Computed values

- thallium lead iodide (Cmcm, orthorhombic): LDA a-axis lattice constant 4.502 Å, lattice constant b 14.563 Å, c-axis lattice parameter 11.485 Å; vs measured: a = 4.622, b = 14.871, c = 11.814 Å (295 K, powder X-ray diffraction, on the paper's own axes)
- Heusler SnTiCo2 (Fm-3m, cubic): B3LYP a-axis lattice constant 6.142 Å; vs measured: a = 6.077 Å (Heusler)
- lithium azide (C2/m, monoclinic): BLYP formation energy -0.1 eV per atom; vs measured: formation enthalpy 2.6 kcal/mol (298 K)
- double hexagonal close-packed lanthanum: r2SCAN modulus of elasticity in shear (isotropic) 12.2 GPa, tensile modulus (isotropic) 31.1 GPa, Poisson coefficient ν in the isotropic approximation 0.272, C11 39.9 GPa, C12 17.8 GPa, C13 10.7 GPa; vs measured: shear modulus 14.9 GPa (dhcp), Young's modulus 38 GPa (dhcp), Poisson's ratio 0.29 (polycrystal, 298 K)